{"compound": "wakefieldite (O4VY)", "system": "Rh at the Y position, site fraction 1/6", "method": "GW (G0W0@r²SCAN)", "theoretical widest gap near the Fermi level [eV]": 2.417, "theoretical gap between filled and empty levels [eV]": 2.417, "experimental value": "undoped O4VY (zircon, I41/amd): band gap 3.8 eV (single crystal, optical absorption and reflectance)"}
{"compound": "tetragonal HfO3Sr", "system": "C at the O position (6-fold site), site fraction 1/18", "method": "r²SCAN+rVV10", "substitution energy [eV]": 9.11}
{"compound": "Ni2GeO4", "space_group": "I41/amd", "system": "Si substituting for Ge, 1 in 4", "method": "PBEsol", "net spin moment of the cell [μB]": 16, "largest spin moment on one atom [μB]": 1.543}
{"compound": "Nb4RuRhAl6", "space_group": "P-3m1", "method": "r2SCAN", "elastic Debye temperature [K]": 522.8}
{"compound": "monoclinic CoIrSi2V2", "space_group": "Pm", "system": "neutral missing vanadium atom (site 1 of 8), 48-atom host supercell", "method": "r2SCAN", "net spin moment of the cell [μB]": 1, "largest spin moment on one atom [μB]": 0.604}
{"compound": "trigonal Mo3S5Te3Zr", "space_group": "P3m1", "method": "optB86b-vdW", "density of states within about 0.4 eV of the Fermi level [states/eV per atom]": 0.286, "spin polarisation near the Fermi level [%]": 7.11, "largest spin moment on one atom [μB]": 0.179}
{"compound": "beta-BW", "system": "vanadium at the W position, site fraction 1/14", "method": "PBEsol", "substitution energy [eV]": -1.30}
{"compound": "tetragonal GdPt2Si2(100)", "space_group": "P4/nmm", "system": "thickness t = 8.3 Å", "method": "HSEsol", "remark": "doubtful: it includes the strain energy of another functional's geometry", "surface energy [J/m²]": 1.57}
{"compound": "double perovskite BiCl6Cs2Na", "system": "neutral Bi self-interstitial, 30-atom host supercell", "method": "r2SCAN", "largest shift of a host atom [Å]": 0.908}
{"compound": "orthorhombic ordered Hg0.25Zn0.75Se", "space_group": "Pmn2_1", "method": "LDA", "theoretical widest gap near the Fermi level [eV]": 0.452, "theoretical gap between filled and empty levels [eV]": 0.452}
{"compound": "orthorhombic InNa5O4(010)", "space_group": "Pmmn", "system": "thickness t = 15.2 Å", "method": "r2SCAN", "electron affinity [eV]": 1.86}
{"compound": "Ra2Sn", "space_group": "Fm-3m", "system": "(111) surface, 4.9 Å film", "method": "PBEsol", "work function [eV]": 2.22}
{"compound": "GdCuGe", "space_group": "P63/mmc", "method": "PBEsol+SOC", "net moment [μB per atom]": 2.33}
{"compound": "In2Ga4As3Sb3", "space_group": "P31m", "method": "HSE06", "theoretical widest gap near the Fermi level [eV]": 0.277, "theoretical gap between filled and empty levels [eV]": 0.277}
{"compound": "rhombohedral Ir2Pd3(10-11)", "space_group": "R-3m", "system": "thickness t = 7.1 Å", "method": "HSE06", "density of states within about 0.2 eV of the Fermi level [states/eV per atom]": 0.807}
{"compound": "La2O7Zr2 pyrochlore", "system": "Rh at the Zr position, site fraction 1/8", "method": "r²SCAN+D3(BJ)-ATM", "net spin moment of the cell [μB]": 1, "largest spin moment on one atom [μB]": 0.642}
{"compound": "orthorhombic Al2Au6Cu(010)", "space_group": "Fmmm", "system": "thickness t = 11.2 Å", "method": "HSEsol", "remark": "doubtful: it includes the strain energy of another functional's geometry", "surface energy [J/m²]": 0.92}
{"compound": "orthorhombic Ga3Ir4NiY2", "space_group": "C222", "system": "Al at the Ga position (4-fold site), site fraction 1/9", "method": "PBEsol", "density of states within about 0.4 eV of the Fermi level [states/eV per atom]": 0.650}
{"compound": "rhombohedral Au4CuMg2Sn", "space_group": "R-3m", "system": "neutral missing Au atom (14-fold site), 32-atom host supercell", "method": "r2SCAN", "density of states within about 0.4 eV of the Fermi level [states/eV per atom]": 0.278}
{"compound": "cubic InPd3(311)", "space_group": "Pm-3m", "system": "thickness t = 4.8 Å", "method": "r²SCAN+SOC", "density of states within about 0.2 eV of the Fermi level [states/eV per atom]": 0.570}
{"compound": "monoclinic Cu2SeSnTe3Zn", "space_group": "Cm", "method": "LDA", "density of states within about 0.2 eV of the Fermi level [states/eV per atom]": 0.104}
{"compound": "triclinic AlAu8Pd2", "space_group": "P-1", "system": "neutral missing Au atom (site 1 of 4), 33-atom host supercell", "method": "HSE06", "density of states within about 0.4 eV of the Fermi level [states/eV per atom]": 0.286}
{"compound": "V2W", "space_group": "P-3m1", "system": "(10-10) surface, 7.3 Å film", "method": "r²SCAN+D3(BJ)", "theoretical band gap [eV]": 0.00}
{"compound": "HfS2", "system": "Ti substituting for Hf in a sheet, 11.1% Ti", "method": "rev-vdW-DF2", "ionization potential [eV]": 6.64}